Simulation summary

DFT-PBEsol gives a neutral Ga monovacancy (VGa) (site 4 of 7) in Ga7PAs6 [Cm, No. 8] (42-site supercell) a theoretical widest gap near the Fermi level of 0.522 eV and a theoretical gap between filled and empty levels of 0.000 eV.
Experiment gives undoped Bi2Te2Se (R-3m) a band gap of 0.3 eV. HSE06+D3(BJ) gives a Si-for-Bi substitution (SiBi) in tetradymite-type Bi2Te2Se [R-3m, No. 166] (1 of 14 replaced) (remark: doubtful) a theoretical widest gap near the Fermi level of 0.710 eV.
As measured, undoped Ca4Bi6O13 (Amm2) has a band gap of 2.82 eV (powder, diffuse reflectance). DFT-HSE06 gives a Ba-for-Ca substitution (BaCa) in Ca4Bi6O13 [Pm, No. 6] (1 of 8 replaced) a theoretical widest gap near the Fermi level of 3.157 eV and a theoretical gap between filled and empty levels of 3.157 eV.
r2SCAN-L gives sodium ferrite (NaFeO2) [Pc, No. 7] a theoretical widest gap near the Fermi level of 1.877 eV and a theoretical gap between filled and empty levels of 1.877 eV.
HSE12 gives a neutral native Y interstitial (Y(i)) in Y3AlO6 [R-3, No. 148] (40-site supercell) a theoretical widest gap near the Fermi level of 4.395 eV, a theoretical gap between filled and empty levels of 1.272 eV, a net spin moment of the cell of 1 μB and a largest spin moment on one atom of 0.076 μB.
In experiments on undoped Cu2CdGeS4 (orthorhombic wurtzite-like, Pmn21), the band gap is 2.05 eV (quoted from earlier experiment). DFT-PBEsol predicts that Si substituting for Ge in Cu2CdGeS4 [I-42m] (1 in 4) has a theoretical widest gap near the Fermi level of 0.549 eV and a theoretical gap between filled and empty levels of 0.549 eV.
AM05 gives a neutral Cu interstitial in RbCa2Cl5 [Immm] (32-atom cell) a theoretical widest gap near the Fermi level of 2.602 eV and a theoretical gap between filled and empty levels of 0.181 eV.
DD-RSH-CAM predicts that a neutral Ga monovacancy (VGa) in Na2Ga2SSe3 [C2, No. 5] (48-site supercell) has a theoretical widest gap near the Fermi level of 1.878 eV, a net spin moment of the cell of 1 μB and a largest spin moment on one atom of 0.354 μB.